First-principles data

When K₂Fe₃S₄ (#72) is calculated with DFT-r2SCAN, the enthalpy of formation is -0.94 eV/atom.
When Pd₉In (#65) is calculated with DFT-PBE, the enthalpy of formation is -0.18 eV/atom. Experiment gives Pd0.9In0.1 (alloy, Fm-3m) a formation enthalpy of -22.61 kJ/mol (320 K, liquid-tin solution calorimetry).
We ran DFT-r2SCAN on Na6MgSi8 (Pa-3) and found that its enthalpy of formation is 0.00 eV/atom.
We ran DFT-r2SCAN on GdW₃C₄ (#160) and found that its enthalpy of formation is -0.01 eV/atom.
When BaPb₄Sb₂Te₃ (#166) is calculated with optB86b-vdW, the enthalpy of formation is -0.40 eV/atom.
When Sn₃(PO₄)F₃ (#146) is calculated with DFT-PBE, the enthalpy of formation is -2.03 eV/atom.
We ran r2SCAN+U on MnNbO₄ (#109) and found that its enthalpy of formation is -2.58 eV/atom.
We ran r2SCAN+U on Gd₂Ti₂O₇ pyrochlore and found that its enthalpy of formation is -3.62 eV/atom. In the lab, it shows a formation enthalpy of -3823 kJ/mol (high-temperature oxide melt solution calorimetry).
We ran DFT-r2SCAN on MgPdO₃ (#148) and found that its enthalpy of formation is -1.50 eV/atom.
We ran DFT-r2SCAN on AcOBr (#129) and found that its enthalpy of formation is -3.31 eV/atom.
When Rb₂PtTe (#63) is calculated with DFT-r2SCAN, the enthalpy of formation is -0.75 eV/atom.
When LiCrVF₆ (#163) is calculated with r2SCAN+U, the enthalpy of formation is -3.08 eV/atom.
When Re2TcNi2 (Cmcm) is calculated with r2SCAN+rVV10, the enthalpy of formation is -0.04 eV/atom.
We ran r2SCAN+D4 on LiOH·3H₂O (#11) and found that its enthalpy of formation is -1.21 eV/atom.
We ran DFT-r2SCAN on PbGeF₈ (#84) and found that its enthalpy of formation is -2.28 eV/atom.
We ran BEEF-vdW on Ba₂SrY₄O₉ (#161) and found that its enthalpy of formation is -3.30 eV/atom.